Co$_{3}$Cu$_{2}$ (Fmmm), 5 GPa | r2SCAN | magnetic moment per atom: 1.1 Bohr magnetons per atom
CaHf$_{3}$O$_{9}$Pb$_{2}$ (Cmmm), 3 GPa | HSE06 (remark: doubtful: the k-points may have missed a band edge, or a crossing of bands) | calculated bandgap: 4.3 eV
MoNb$_{6}$Pd (I4/mmm), -1.5% biaxial (110) strain at constant perpendicular cell length | PBEsol | calculated bandgap: 0.0 eV
MgAl2GeO6 (P-3m1), -1.6% biaxial strain in the (0001) plane | TASK | calculated bandgap: 1.7 eV
CaCoGe$_{2}$Pd (I-4m2) | PET-OMat-S (machine-learned potential) | compression modulus: 83 GPa
Cs3RbIr2Cl2Br10 (Pmm2), at 4 GPa | PBEsol (remark: doubtful: the smearing may have much effect on the result) | spin polarization near E$_{F}$: -16.81 % | maximum site-projected spin moment: 0.420 μ_B
HfO$_{6}$SrTe (P312) | MACE-MPA-0 (machine-learned potential) | V/N: 15 Å3/atom
UBi2 (Pnma) | PBEsol | polycrystalline longitudinal sound velocity: 2.913 km s⁻¹ | transverse acoustic velocity v$_{T}$ in polycrystalline form: 1.544 km s⁻¹ | θ$_{D}$ from elastic constants: 167.6 K
Hf$_{2}$N$_{4}$TiZr (Pmmm) | HSE12s | V/N: 11 Å3/atom
BiIn$_{4}$P$_{2}$Sb (Pm) | r2SCAN | cell parameter a: 4.416 angstrom | b-axis length: 8.869 angstrom | unit-cell parameter c: 6.320 angstrom | ρ: 5.715 g/cm³ | mean nearest-neighbour distance: 2.671 angstrom
BeO (P4$_{2}$/mnm), under uniaxial strain of -3% in the [100] direction | HSE06 | calculated direct band gap: 9.279 eV | total energy per atom referenced to zero strain: 5.945 meV per atom | tension-positive uniaxial stress: -8.539 GPa; vs lab value: unstrained BeO (wurtzite, P63mc): band gap = 10.6 eV
Re$_{2}$Se$_{5}$Sn$_{2}$Te$_{3}$ (P3m1), 6 GPa | r2SCAN+rVV10 | V/N: 23 Å3/atom